When Gd2Mo3O12 [C2/c] is calculated with r²SCAN (remark: without LO-TO splitting), the maximum zone-center phonon frequency (no LO-TO splitting) is 929 cm⁻¹. When hübnerite (manganese(II) tungstate) is calculated with r²SCAN+U (remark: without LO-TO splitting), the maximum zone-center phonon frequency (no LO-TO splitting) is 872 cm⁻¹. When it is measured, the highest zone-centre phonon is 885 cm⁻¹ (wolframite, highest Raman-active mode (Ag); infrared modes not listed, Raman spectroscopy). When Sr3Cs2Cl8 [#12] is calculated with r²SCAN+rVV10 (remark: without LO-TO splitting), the maximum zone-center phonon frequency (no LO-TO splitting) is 208 cm⁻¹. We ran r²SCAN on NdFeO3 [Pnma] (remark: without LO-TO splitting) and found that its maximum zone-center phonon frequency (no LO-TO splitting) is 636 cm⁻¹. When it is measured, the highest zone-centre phonon is 647.5 cm⁻¹ (single crystal, 300 K, polarized Raman).